crystal	symmetry	system	method	remark	result	measured
ilmenite-type CaSnO3	-	at p = 6 GPa	PET-MAD-S 1.6 (machine-learned potential)	-	volume per atom 12.8 Å3/atom	CaSnO3 (R-3) at ambient pressure: volume 13.29 Å³/atom (diffraction)
NiCdO4	Amm2	at 10 GPa	PBE+D3(BJ)	-	magnetic moment 0.04 μ_B/atom	-
GaAlSe3	C2/m	-	HSE06@PBE	-	calculated lowest direct bandgap 0.856 eV	-
wurtzite GaP	P63mc	-	DFT-r2SCAN	-	calculated electronic band gap 1.74 eV	GaP (P63mc): band gap 2.19 eV (nanostructure, film, 10 K, photoluminescence excitation)
Ba2TiSnO6	Amm2	-	DFT-PBEsol	-	cell parameter a 8.060 Å; b-axis lattice constant 5.790 Å; lattice parameter c 5.815 Å; density 6.574 g/cc; mean nearest-neighbour distance 2.125 Å; minimum first-shell distance around O 1.855 Å	-
cubic ZrO2	Fm-3m	-	DFT-r2SCAN	-	calculated lowest direct bandgap 4.346 eV	ZrO2 (monoclinic, P21/c): smallest direct gap 5.3 eV (electron energy loss spectroscopy)
ordered TiS0.5Se0.75Te0.75	P3m1	-	r2SCAN+rVV10	-	cell parameter a 3.542 Å; lattice parameter c 26.30 Å; density 5.088 g/cc; mean nearest-neighbour distance 2.575 Å	-
TaVS5	Pm	at p = 12 GPa	DFT-r2SCAN	-	density of states within about 0.2 eV of the Fermi energy 0.536 states/eV per atom	-
CuInTe2	P3m1	-	DFT (LDA)	-	formation energy -0.16 eV/atom	CuInTe2 (I-42d): formation enthalpy -107.1 kJ/mol, or -0.2775 eV/atom
ordered HgSe0.8Te0.2	I-4m2	-3% [001] uniaxial strain, lateral dimensions fixed	DFT-r2SCAN	-	mean nearest-neighbour distance 2.677 Å; minimum first-shell distance around Te 2.788 Å; distance from tellurium to the furthest atom in its first coordination sphere 2.788 Å	-
ordered Mg0.25Zn0.75S0.5Se0.5	P3m1	uniaxial strain ε = -1.5% along [0001]	DFT-PBE	-	cell parameter a 4.004 Å; lattice parameter c 12.92 Å; density 4.096 g/cc; mean nearest-neighbour distance 2.418 Å; minimum first-shell distance around Se 2.456 Å; distance from selenium to the furthest atom in its first coordination sphere 2.510 Å	-
CdSnSb2	R3m	+0.75% uniaxial strain along [1-100]	DFT-PBEsol	-	density of states within about 0.2 eV of the Fermi energy 0.217 states/eV per atom; mean magnitude of the group velocity on the Fermi surface 4.593 10⁵ m/s; strain energy per atom 0.242 meV atom⁻¹; stress along the uniaxial loading direction (positive for tension) 0.277 GPa	-
VTiGe2Si2	F222	-	PET-OMat-S (machine-learned potential)	-	volume per atom 14.5 Å3/atom	-
B2 TiZn	Pm-3m	-	BLYP	-	volume per atom 16.2 Å3/atom	-
LuAuPF	R3m	-	DFT-PBE	-	volume per atom 17.2 Å3/atom	-
Ge3SSe2	P-3m1	-	DFT (LDA)	-	lowest zone-centre optic mode frequency (negative when imaginary) -96.48 cm⁻¹	-
SiO2	I4_1/amd	-	LAK	-	E − E(P6322) 272.9 meV atom⁻¹	-
RbNb4O5F	P4/mmm	-	SevenNet-l3i5 (machine-learned potential)	without LO-TO splitting	highest Γ-point phonon frequency 560 cm⁻¹	-
SnCdSe2	P4/mmm	-	DFT-r2SCAN	-	density of states within about 0.2 eV of the Fermi energy 0.169 states/eV per atom; mean magnitude of the group velocity on the Fermi surface 7.413 10⁵ m/s	-
CuRh2O4	Fd-3m	+1% equibiaxial strain in (001), other strain components zero	DFT-PBEsol	-	mean nearest-neighbour distance 2.034 Å; minimum first-shell distance around Cu 2.030 Å; distance from copper to the furthest atom in its first coordination sphere 2.030 Å	-
ordered Sc0.75In0.25N	C2/m	-1.5% equibiaxial strain in (001), other strain components zero	DFT-PBE	-	directional harmonic mean hole mass ⟨1/mh*⟩⁻¹ 0.617 m0; mean in-plane stress σ∥ (positive = tensile) -7.483 GPa	-
TiSnS2Se2	P2/m	-	PBE+D3(BJ)	-	minimum first-shell distance around Sn 2.571 Å; distance from tin to the furthest atom in its first coordination sphere 2.723 Å	-
ZnSiN2	R3m	-	PET-MAD-S 1.6 (machine-learned potential)	-	lowest zone-centre optic mode frequency (negative when imaginary) 181.4 cm⁻¹	-
ordered In0.5Ga0.5N	Pmc2_1	-	DFT-PBE	-	distance from indium to the furthest atom in its first coordination sphere 2.189 Å	-
TaNb2VO10	Pm	uniaxial strain ε = -0.75% along [100]	DFT-PBE	-	calculated lowest direct bandgap 2.173 eV	-
TaNb2P3	P-3m1	-	DFT (LDA)	doubtful: it includes the strain energy of another functional's geometry	formation energy -0.63 eV/atom	-
gamma-La	-	at p = 4 GPa	DFT-r2SCAN	-	density of states within about 0.2 eV of the Fermi energy 2.596 states/eV per atom; mean magnitude of the group velocity on the Fermi surface 3.288 10⁵ m/s	-
Ba2HfSi2O8	P4bm	-	MACE-MPA-0 (machine-learned potential)	-	volume per atom 15.8 Å3/atom	-
Na2MgMn3O8	R-3m	-	PET-OMat-S (machine-learned potential)	-	VRH shear modulus G 47.54 GPa; E_VRH 124.8 GPa; elastic modulus C11 194.3 GPa; elastic modulus C12 70.42 GPa; elastic modulus C13 68.30 GPa; elastic modulus C33 196.1 GPa	-
Eu3Ir4Sn4	I-43m	-	PBE+U	-	volume per atom 24.6 Å3/atom	-
AuTeI	P2_1/c	biaxially strained by +1.5% in the (010) plane	DFT (LDA)	doubtful: it includes the strain energy of another functional's geometry	strain energy per atom 4.271 meV atom⁻¹	-
B2 AlPd	-	uniaxial strain ε = +1.6% along [110]	MEAM (force field)	-	lowest zone-centre optic mode frequency (negative when imaginary) 249.4 cm⁻¹	-